Calculated properties

crystal  space group  case  method  calculated bandgap [eV]  experiment
4H-germanium carbide  -  -3% uniaxial strain along [0001]  GW (G0W0@PBEsol)  2.6  -
tin monocarbide  P6₃/mmc  -  revTPSS  0.2  -
LaSiBi₂  P4/mmm  -  GGA-PBEsol  0.0  -
TiTa₂Ge₂  P4/mbm  +6.75% shear strain between [001] and [100]  SCAN  0.0  -
MgSiAsP  C2  I212121 order  HSE  1.9  -
ordered Rb₃OCl₀.₅Br₀.₅  Cmmm  -  HSE  1.8  -
silver aluminum disulfide  P3m1  +1% uniaxial strain along [11-20]  AM05  1.8  unstrained AgAlS2 (chalcopyrite, I-42d): band gap = 3.13 eV
TiNbCo₂Cu  Cmmm  -  HISS  0.0  -
BaPdAs  P-6m2  -  HSE  0.0  -
BaSc₄Ga₅  P4/mmm  -  GGA-PBEsol  0.0  -
BaZn₂As₂  P-3m1  -  HSE  0.6  BaZn2As2 (tetragonal ThCr2Si2-type (beta), I4/mmm): band gap = 0.23 eV (ceramic, four-probe dc conductivity)
ordered BaZnSe₁.₅S₀.₅  P1  -  r2SCAN0  3.7  -